Simulation summary

Crystal & Symmetry & System & expt. & Functional & Result \\
\hline
Ag (silver) & C2/m & platinum at a substitutional site, 12.5% Pt-doped & - & DFT (PBE) & lattice parameter along the a axis 4.105 Å; b-axis lattice constant 4.108 Å; length of lattice vector c 2.907 Å; average distance from the dopant site to its 12 nearest neighbors 2.908 Å; relative change in volume per atom -2.429 % \\
ordered In$_{0.25}$Ga$_{0.75}$Te & P3m1 & chlorine substituting for tellurium (site 2 of 4), 25% Cl-doped & - & PBE+D3(BJ) & lattice parameter along the a axis 4.191 Å; length of lattice vector c 16.32 Å; average distance from the dopant site to its 3 nearest neighbors 2.592 Å; relative change in volume per atom -0.002 % \\
Na2NBr & P-6m2 & - & - & r2SCAN meta-GGA & lattice parameter along the a axis 3.970 Å; length of lattice vector c 11.96 Å \\
TiCoSb (titanium cobalt antimonide) & R3m & germanium substituting for antimony, -2% biaxial strain in the (111) plane (indexed on the ordered cell), 1 in 8 & - & DFT (PBEsol) & lattice parameter along the a axis 4.031 Å; length of lattice vector c 10.20 Å; average distance from the dopant site to its 4 nearest neighbors 2.454 Å; relative change in volume per atom -0.598 % \\
Zr2Ag & I4/mmm & - & a = 3.246, c = 12.004 Å (diffraction) & DFT (PBEsol) & lattice parameter along the a axis 3.217 Å; length of lattice vector c 11.92 Å; mass per unit volume 7.812 g/cm3; average nearest-neighbor distance ⟨d$_{NN}$⟩ 2.988 Å; minimum atomic pair distance r$_{min}$ 2.988 Å \\
GaSe (gallium selenide) & - & 2D slab & - & DFT (PBE) & lattice parameter along the a axis 3.817 Å; distance between the outermost atomic planes 4.809 Å \\
hexagonal NiSe & P63/mmc & - & a = 3.66, c = 5.33 Å (NiAs type, composition may deviate from nominal) & DFT-LDA & lattice parameter along the a axis 3.621 Å; length of lattice vector c 5.043 Å \\
V$_2$TaTiC$_4$ & P2/c & chromium substituting for vanadium (site 2 of 2), 25% Cr-doped & - & DFT (PBE) & lattice parameter along the a axis 5.220 Å; b-axis lattice constant 6.076 Å; length of lattice vector c 5.251 Å; average distance from the dopant site to its 6 nearest neighbors 2.112 Å; relative change in volume per atom -0.404 % \\
C$_3$Si & R3m & - & - & DFT (PBE) & lattice parameter along the a axis 2.839 Å; length of lattice vector c 14.08 Å; mass per unit volume 3.250 g/cm3; average nearest-neighbor distance ⟨d$_{NN}$⟩ 1.649 Å; minimum atomic pair distance r$_{min}$ 1.540 Å \\
ε-gallium telluride & P$\bar{6}$m2 & - & - & r2SCAN+D3(BJ) & lattice parameter along the a axis 4.070 Å; length of lattice vector c 16.86 Å \\
ordered In$_{0.5}$Al$_{0.5}$Sb & P3m1 & tin substituting for antimony (site 5 of 6), sublattice concentration 1/18 & - & DFT (PBEsol) & lattice parameter along the a axis 4.489 Å; length of lattice vector c 21.91 Å; average distance from the dopant site to its 4 nearest neighbors 2.694 Å; relative change in volume per atom -0.089 % \\
Y$_3$Sc$_4$N$_7$ & C2/m & - & - & DFT (PBE) & lattice parameter along the a axis 11.01 Å; b-axis lattice constant 3.314 Å; length of lattice vector c 9.965 Å; mass per unit volume 5.000 g/cm3; average nearest-neighbor distance ⟨d$_{NN}$⟩ 2.298 Å; lattice parameter β (conventional cell) 95.88 degrees \\
hcp lanthanum & - & - & La (double hcp, P63/mmc): density 6.2 g/cm³ (298 K) & r2SCAN meta-GGA & lattice parameter along the a axis 3.823 Å; length of lattice vector c 6.002 Å; mass per unit volume 6.072 g/cm3; average nearest-neighbor distance ⟨d$_{NN}$⟩ 3.725 Å; minimum atomic pair distance r$_{min}$ 3.725 Å \\
Hf₂SSeTe₂ & No. 8 & - & - & PBE+D3(BJ) & lattice parameter along the a axis 14.22 Å; b-axis lattice constant 3.742 Å; length of lattice vector c 6.531 Å \\
ordered PbS$_{0.5}$Se$_{0.5}$ & P4/nmm & arsenic substituting for sulfur, 25% As-doped & - & DFT (PBEsol) & lattice parameter along the a axis 4.233 Å; length of lattice vector c 12.08 Å; average distance from the dopant site to its 6 nearest neighbors 2.996 Å; relative change in volume per atom -0.132 % \\
HfZrSe4 & P-3m1 & - & - & rev-vdW-DF2 & lattice parameter along the a axis 3.752 Å; length of lattice vector c 24.61 Å \\
GaAl$_2$N$_3$ & P3m1 & - & - & DFT (PBEsol) & lattice parameter along the a axis 3.124 Å; length of lattice vector c 7.652 Å \\
Mg2TiGeO6 & R3 & N substituting for O (site 2 of 2), 1 in 24 & - & DFT (PBE) & lattice parameter along the a axis 5.063 Å; length of lattice vector c 14.00 Å; average distance from the dopant site to its 4 nearest neighbors 2.098 Å; relative change in volume per atom 0.806 % \\
ordered ZnTe$_{0.25}$Se$_{0.75}$ & P$\bar{4}$3m & - & - & DFT (PBE) & lattice parameter along the a axis 5.851 Å \\
Al$_2$Se$_2$ClBr & Pmm2 & sulfur substituting for bromine, -1.2% biaxial strain in the (001) plane (indexed on the ordered cell), 1 in 4 & - & PBE+D3(BJ) & lattice parameter along the a axis 3.487 Å; b-axis lattice constant 5.110 Å; length of lattice vector c 7.491 Å; average distance from the dopant site to its 2 nearest neighbors 2.231 Å; relative change in volume per atom -0.095 % \\
Be$_2$Zn$_3$Se$_2$Te$_3$ & Cm & phosphorus substituting for tellurium (site 2 of 3), sublattice concentration 1/9 & - & r2SCAN meta-GGA & lattice parameter along the a axis 6.946 Å; b-axis lattice constant 4.013 Å; length of lattice vector c 16.78 Å; average distance from the dopant site to its 4 nearest neighbors 2.283 Å; relative change in volume per atom -3.164 % \\
WMoS2Se2 & P-6m2 & Sb substituting for W, 1 in 4 & - & PBE+D3(BJ) & lattice parameter along the a axis 3.303 Å; length of lattice vector c 12.26 Å; average distance from the dopant site to its 6 nearest neighbors 2.564 Å; relative change in volume per atom 4.143 % \\
NaAgSe & P4/nmm & - & - & r2SCAN meta-GGA & lattice parameter along the a axis 4.629 Å; length of lattice vector c 6.528 Å \\
Y$_2$ClF & - & 2D slab & - & DFT (PBE) & lattice parameter along the a axis 3.697 Å; average nearest-neighbor distance ⟨d$_{NN}$⟩ 2.444 Å; distance between the outermost atomic planes 6.440 Å; mean interatomic distance between chlorine and its 3 nearest neighbouring atoms 2.833 Å; mean interatomic distance between fluorine and its 3 nearest neighbouring atoms 2.321 Å \\
perovskite KMgF3 & Pm-3m & Cs substituting for K, 1 in 7 & - & r2SCAN meta-GGA & lattice parameter along the a axis 4.003 Å; average distance from the dopant site to its 12 nearest neighbors 2.904 Å; relative change in volume per atom 2.475 % \\
1T-hafnium diselenide & - & - & a = 3.748, c = 6.159 Å (octahedral coordination) & PBE+D3(BJ) & lattice parameter along the a axis 3.727 Å; length of lattice vector c 6.084 Å \\
Ni$_5$Al$_3$ & Cmmm & copper substituting for nickel (next to 6 Al and 7 Ni), -2% equibiaxial strain parallel to (001), a {110} plane of the underlying tetragonal lattice, Cu doping level 5% & - & DFT (PBEsol) & lattice parameter along the a axis 6.449 Å; b-axis lattice constant 7.241 Å; length of lattice vector c 3.808 Å; average distance from the dopant site to its 13 nearest neighbors 2.562 Å; relative change in volume per atom 0.358 % \\
ScCoTeSe & P3m1 & - & - & DFT-LDA & lattice parameter along the a axis 3.675 Å; length of lattice vector c 6.099 Å; mass per unit volume 7.228 g/cm3; average nearest-neighbor distance ⟨d$_{NN}$⟩ 2.517 Å; minimum atomic pair distance r$_{min}$ 2.444 Å \\
Ca$_2$GeO$_4$ (calcium orthogermanate) & P2$_1$/c & nitrogen substituting for oxygen (site 2 of 4), sublattice concentration 1/16 & - & DFT (PBEsol) & lattice parameter along the a axis 5.890 Å; b-axis lattice constant 8.321 Å; length of lattice vector c 9.178 Å; average nearest-neighbor distance at the doped site 1.822 Å; relative change in volume per atom 0.822 % \\
RbAu$_4$In$_2$ & I4/mcm & - & a = 8.835, c = 8.274 Å (293 K, diffraction) & r2SCAN meta-GGA & lattice parameter along the a axis 8.992 Å; length of lattice vector c 8.262 Å \\
AgAsO$_3$ & R$\bar{3}$c & - & - & r2SCAN meta-GGA & lattice parameter along the a axis 5.719 Å; length of lattice vector c 15.88 Å; mass per unit volume 5.111 g/cm3; average nearest-neighbor distance ⟨d$_{NN}$⟩ 1.814 Å; mean interatomic distance between arsenic and its 3 nearest neighbouring atoms 1.659 Å \\
ordered Mg$_{0.75}$Zn$_{0.25}$O & R$\bar{3}$m & - & - & DFT (PBEsol) & lattice parameter along the a axis 2.992 Å; length of lattice vector c 29.23 Å \\